Computed values

Compound & Symmetry & expt. & Theory & Volume per atom [Å³/atom] \\
\hline
zirconium trihydride & P6$_3$/mmc, No. 194 & - & r2SCAN meta-GGA & 7.1 \\
LiCaFeF$_6$ (lithium calcium iron fluoride) & P$\bar{3}$1c, No. 163 & - & r²SCAN+U & 12.3 \\
Sb$_2$OCl$_8$ & C2/m, No. 12 & - & r²SCAN+D4 & 28.5 \\
CsCl-type AgBr & Pm-3m & AgBr (Fm-3m): volume 24.04 Å³/atom (diffraction) & HSE06 hybrid DFT & 23.1 \\
VWF6 & R-3 & - & r2SCAN meta-GGA & 13.4 \\
AgTaS3 & Cmcm & volume 18.39 Å³/atom (diffraction) & r²SCAN+rVV10 & 18.4 \\
PtKrF$_6$ & P$\bar{1}$, No. 2 & - & r2SCAN meta-GGA & 18.4 \\
CaNpF6 & P21/m & - & r2SCAN meta-GGA & 12.7 \\